At the DFT-r2SCAN level, rock-salt SrS (-1.5% biaxial strain in the (001) plane) shows a V/N of 26.9 Å^3/atom. In experiments on unstrained SrS (Fm-3m), the volume is 27.26 Å³/atom (diffraction).

At the DFT-PBEsol level, Ga2AlBN4 in P-42m shows a V/N of 9.6 Å^3/atom.

At the DFT-PBEsol level, cubic BAs in F-43m (+1.5% biaxial strain in the (001) plane) shows a V/N of 13.9 Å^3/atom. In the lab, unstrained BAs (F-43m) shows a volume of 13.63 Å³/atom (diffraction).

At the DFT (LDA) level, B2AlN3 in I-4m2 shows a V/N of 7.1 Å^3/atom.

At the DFT-PBEsol level, rock-salt SnS shows a V/N of 23.7 Å^3/atom. Measurements on it find a volume of 24.39 Å³/atom (diffraction).

According to DFT-PBEsol, KCl (potassium chloride) (at 2 GPa) has a V/N of 27.9 Å^3/atom. Experimentally, KCl (Fm-3m) at ambient pressure has a volume of 31.08 Å³/atom (298 K, diffraction).

At the DFT-PBEsol level, Zr2CN in P4/mmm (1 + 1 superlattice) shows a V/N of 12.3 Å^3/atom.

At the AM05 level, GaN (gallium nitride) (-3% uniaxial strain along [0001]) shows a V/N of 11.3 Å^3/atom. Measurements on unstrained GaN (P63mc) find a volume of 11.52 Å³/atom (diffraction).

At the PET-OMat-S+D3(BJ) (machine-learned potential) level, delafossite CuAlO2 in R-3m shows a V/N of 9.9 Å^3/atom. Experimentally, CuAlO2 (R-3m) has a volume of 10.04 Å³/atom (diffraction).

At the DFT-PBEsol level, SrCaF4 in P4/mmm shows a V/N of 14.6 Å^3/atom.

According to PET-OMat-S (machine-learned potential), BeCdSSe in P3m1 (-2.4% biaxial strain in the (0001) plane) has a V/N of 20.7 Å^3/atom.

According to DFT-PBEsol, half-Heusler ScNiSb in F-43m (at 7.5 GPa) has a V/N of 17.3 Å^3/atom.

At the DFT-PBEsol level, Hf2Ge (hafnium germanide) in I4/mcm (+1.2% biaxial strain in the (001) plane) shows a V/N of 19.1 Å^3/atom.

According to DFT-PBE, intermetallic RuIr3 in Pm-3m has a V/N of 14.3 Å^3/atom.

At the PET-OMat-S (machine-learned potential) level, YGaN2 (yttrium gallium nitride) in P3m1 shows a V/N of 15.2 Å^3/atom.

At the DFT-PBE level, ordered Sn0.25Si0.75 in P3m1 (-1% biaxial strain in the (0001) plane) shows a V/N of 23.5 Å^3/atom.